Simulation summary

At the PBEsol level, trigonal HfMgHg2Se4 in P-3m1, no. 164 shows a calculated band gap of 0.00 eV.
According to MACE-MPA-0 (machine-learned potential), trigonal NbSi3C4 in P3m1, no. 156 (remark: without LO-TO splitting) has a maximum zone-center phonon frequency (no LO-TO splitting) of 852 cm⁻¹.
At the PBEsol level, orthorhombic TaScO4 in Cmmm, no. 65 ((001) biaxial strain, ε = +1.6%) (remark: doubtful) shows a total energy per atom referenced to zero strain of 6.104 meV atom⁻¹.
According to PBE, 4H-ZnS (input structure: variant 2 in space group P63mc) has an E − E_WZ of -1.50 meV atom⁻¹.
According to PBE, cubic InBr in Pm-3m, no. 221 has a density of 5.028 g/cm^3, an average nearest-neighbor distance of 3.470 Å, a unit-cell edge length a of 4.006 Å and a ⟨d_NN⟩ (In site, 8-fold coordination) of 3.470 Å. In experiments on InBr (orthorhombic, Cmcm), the density is 4.96 g/cm³ (298 K).
At the PBE level, a free-standing 2D crystal of TaMoSe4 (with the lattice vectors of HfTaSe4) shows a work function Φ of 4.97 eV.
At the PW91 level, alpha-Sn shows a cell volume per atom of 36.4 Å³ per atom. When it is measured, the volume is 34.19 Å³/atom (diffraction).
According to r²SCAN, tetragonal LiBSiSe4 in I-4, no. 82 has a formation enthalpy of -0.60 eV atom⁻¹.
According to r²SCAN+rVV10, tetragonal RhRu4 in I4/mmm, no. 139 has a mean density of states in a window of roughly ±0.2 eV centred on E_F of 1.034 states/eV per atom.
At the PBEsol level, anatase TiO2 in I41/amd (-2.4% uniaxial strain along [001]) (remark: without LO-TO splitting) shows a maximum zone-center phonon frequency (no LO-TO splitting) of 608 cm⁻¹. As measured, unstrained TiO2 (anatase, I41/amd) has a highest zone-centre phonon of 639 cm⁻¹ (powder, Raman).
According to r²SCAN, rhombohedral Al2PCl in R-3m, no. 166 has a mean density of states in a window of roughly ±0.2 eV centred on E_F of 0.379 states/eV per atom.
At the SevenNet-0 (machine-learned potential) level, double perovskite MoFeBa2O6 in Fm-3m, no. 225 shows a cell volume per atom of 14.1 Å³ per atom. Experiment gives MoFeBa2O6 (Fm-3m) a volume of 13.13 Å³/atom (diffraction).
According to HSE06, a free-standing 2D crystal of CdPbBr4 (both in-plane lattice constants changed by +0.5%) has a valence band maximum below the vacuum level of 7.36 eV.
According to GLLB-SC, trigonal MgGeN2 in P3m1, no. 156 ((0001) biaxial strain, ε = -0.5%) has a calculated minimum direct energy gap of 1.345 eV. As measured, MgGeN2 (Pna21) has a band gap of 4.28 eV (film, optical transmittance).
At the PBEsol level, orthorhombic SnCuNi2 in Ama2, no. 40 ((001) biaxial strain, ε = -2.4%) shows a unit-cell edge length a of 4.138 Å, a lattice constant b of 8.995 Å, a unit cell dimension c of 5.400 Å, a density of 9.903 g/cm^3, an average nearest-neighbor distance of 2.522 Å and a shortest Cu nearest-neighbour distance of 2.490 Å.
At the PET-OMat-S (machine-learned potential) level, orthorhombic CrVZnO4 in Imma, no. 74 shows a minimum optical phonon frequency ω_min at the Γ point (imaginary modes negative) of 165.8 cm⁻¹.